MgZn3S4 (P-43m), -3% biaxial strain in the (001) plane
functional: DFT-LDA
cell volume per atom: 18.8 Å³/atom

BrClFr3H (#12)
functional: HSE
ΔE_mix vs. P-3m1 Fr3HCl2 and P-3m1 Fr3HBr2: 2.662 meV/atom

YSi2 (P6/mmm)
functional: PET-OMAD-S (machine-learned potential)
cell volume per atom: 18.6 Å³/atom
measured: volume 17.71 Å³/atom (diffraction)

Ga5Al3Sb4As4 (Amm2), -3% uniaxial strain along [100]
functional: r²SCAN
lowest zone-center optical phonon frequency (negative if imaginary): 50.88 cm^-1

Hg4S3Se3Zn2 (#1)
functional: GGA-PBEsol
remark: without LO-TO splitting
maximum zone-center phonon frequency (no LO-TO splitting): 307 cm^-1

MgZn6S7 (R3m)
functional: PET-OMat-S (machine-learned potential)
isotropic average of the lattice thermal conductivity tensor at 300 K: 17.42 W m-1 K-1
basal-plane (⊥ c) lattice thermal conductivity at T = 300 K: 18.42 W m-1 K-1
κL along the c axis at 300 K: 15.43 W m-1 K-1
Tr(κL)/3 at 300 K with zero isotopic mass variance: 18.24 W m-1 K-1

KRb2F3 (I4/mmm)
functional: HSE
formation enthalpy: -2.48 eV atom⁻¹

Ag2CuNbTe4 (silver copper niobium telluride) (#111)
functional: r²SCAN
volumetric mass density: 5.963 g/cm³
mean nearest-neighbor separation: 2.636 angstrom
cell length a: 6.378 angstrom
c lattice constant: 6.041 angstrom
Nb-site bond length averaged over the 4 nearest neighbours: 2.683 angstrom

La2ZnSi (lanthanum zinc silicide) (#38)
functional: GGA-PBEsol
Poisson's ratio (Voigt–Reuss–Hill average): 0.382
longitudinal acoustic velocity (polycrystalline average): 3.513 km s⁻¹
polycrystalline transverse sound velocity: 1.537 km s⁻¹
θD^el: 175.9 K

ZrTa2C (zirconium tantalum carbide) (#65)
functional: optPBE-vdW
remark: without LO-TO splitting
maximum zone-center phonon frequency (no LO-TO splitting): 717 cm^-1

SnZn4Se5 (I-4m2)
functional: r²SCAN+rVV10
cell volume per atom: 24.9 Å³/atom

Ta2IrCo5 intermetallic (#38)
functional: r²SCAN
electron-phonon coupling parameter: 0.208
mean free path le of conduction electrons at 300 K: 9.797 nm